{"formula": "PtSeTe", "sg": "C2/m", "case": "point defect In_Pt (next to 6 Se), 25% In doping", "xc": "revTPSS", "density of states within about 0.4 eV of the Fermi level [states/eV per atom]": 0.317}
{"formula": "Pb2CdSe3", "sg": "P-3m1", "case": "(10-10)-oriented surface, d_slab = 7.3 Å", "xc": "vdW-DF-C09", "remark": "doubtful: it includes the strain energy of another functional's geometry", "surface energy [J/m2]": 0.6}
{"formula": "Pt2Al3", "sg": "P-3m1", "case": "neutral point defect V_Pt, calculated in a cell of 45 atoms", "xc": "SCAN", "density of states within about 0.4 eV of the Fermi level [states/eV per atom]": 0.200}
{"formula": "FeSi", "sg": "Pm-3m", "case": "(110)-oriented surface, d_slab = 13.5 Å", "xc": "WC", "remark": "doubtful: it includes the strain energy of another functional's geometry", "surface energy [J/m2]": 2.0}
{"formula": "BaMgSnAs2", "sg": "Cc", "case": "point defect Ca_Ba, 1 out of 6", "xc": "DFT (PBEsol)", "lattice constant a [Å]": 4.546, "lattice constant b [Å]": 16.73, "lattice constant c [Å]": 7.056, "mean distance from the doped site to its 11 nearest neighbours [Å]": 3.459, "change in volume per atom [%]": -1.971}
{"formula": "ordered Ta0.9375Nb0.0625", "sg": "Cmmm", "case": "point defect Mo_Ta (site 2 of 7), 1 out of 45", "xc": "vdW-DF2", "remark": "doubtful: it includes the strain energy of another functional's geometry", "substitution energy [eV]": -0.3}
{"formula": "In5As3Sb2", "sg": "C2/m", "case": "(100) surface, 9.3 Å film", "xc": "HSE06 hybrid DFT", "computed band gap [eV]": 0.0, "expt.": "InAs0.6Sb0.4 (random alloy without CuPt ordering, F-43m): band gap 0.12 eV (film, 13 K, photoluminescence)"}
{"formula": "Pd9Ni2Au", "sg": "P4/mmm", "case": "neutral Au vacancy, 48-atom cell", "xc": "DFT (PBEsol)", "density of states within about 0.4 eV of the Fermi level [states/eV per atom]": 1.513, "spin polarisation near the Fermi level [%]": -33.18, "net spin moment of the cell [μB]": 14.02, "largest spin moment on one atom [μB]": 0.875}
{"formula": "PdNb2S4Se2", "sg": "C2/m", "xc": "r2SCAN+D3(BJ)-ATM", "computed band gap [eV]": 0.0}
{"formula": "TiV6Mn2", "sg": "C2/m", "xc": "DFT (PBEsol)", "lowest optical phonon at the zone centre (negative if imaginary) [cm⁻¹]": 100.8}
{"formula": "KAgF4", "sg": "I4/mcm", "case": "point defect Au_Ag, 1 out of 4", "xc": "HLE17", "remark": "doubtful", "computed widest gap near the Fermi level [eV]": 4.475}
{"formula": "Mg2ZnBN3", "sg": "P63/mmc", "case": "point defect As_N (5-fold site), 16.7% As doping", "xc": "DFT-LDA", "computed gap between filled and empty levels [eV]": 0.000}